Calculated properties

With HSE06, we obtain for InAlP$_2$ in I$\bar{4}$2d a volume of 22.8 Å³/atom.

With RPBE, we obtain for Hf3Si2 in P4/mbm an energy of formation of -0.77 eV/atom.

With r2SCAN+D4, we obtain for CdTe (cadmium telluride) a bulk modulus of 42 GPa. Experiment gives it a bulk modulus of 42 GPa (zincblende).

Calculations on Bi$_4$GeTe$_7$ in P$\bar{3}$m1 (at the r2SCAN+rVV10 geometry) with G0W0@r2SCAN yield a calculated band gap of 1.01 eV. As measured, Bi4GeTe7 (P-3m1) has a band gap of 0.21 eV (powder, temperature dependence of resistivity in the intrinsic region).

Calculations on L21 Pd$_2$TiIn with RPBE yield a spin moment of Ti of 0.00 μB.

With HSE06, we obtain for LaPt in Cmcm a volume of 25.3 Å³/atom.

With HSEsol, we obtain for Ag2MoO4 in Fd-3m an electronic permittivity of 4.36.

With PBE, we obtain for alpha-cadmium sulfate a lattice constant a of 6.567 Å, a lattice constant b of 4.869 Å and a lattice constant c of 4.897 Å. As measured, it has a = 6.558, b = 4.698, c = 4.719 Å (diffraction, on the paper's own axes).

Calculations on Ba2Cu3O4Cl2 in I4/mmm with rVV10 yield a lattice constant a of 5.583 Å and a lattice constant c of 13.862 Å. Experiment gives it a = 5.519, c = 13.834 Å (single crystal, single-crystal X-ray diffraction).

Calculations on rutile magnesium fluoride in P4$_2$/mnm with r2SCAN (remark: of the electrons alone, at long wavelengths) yield a refractive index of 1.39 and a birefringence of 0.0106. Experimentally, it has a refractive index of 1.39 (at 500 nm, wavelength approximate) and a size of the birefringence of 0.012 (single crystal, green light, optically positive).

With PET-OMat (a learned potential that was trained on PBE), at its own relaxed structure and not DFT's, we obtain for monazite lanthanum phosphate a volume of 13.1 Å³/atom. Measurements on it find a volume of 12.79 Å³/atom (diffraction).

Calculations on C15 HfZn2 in Fd-3m with optB88-vdW yield a spin moment of Hf of 0.40 μB.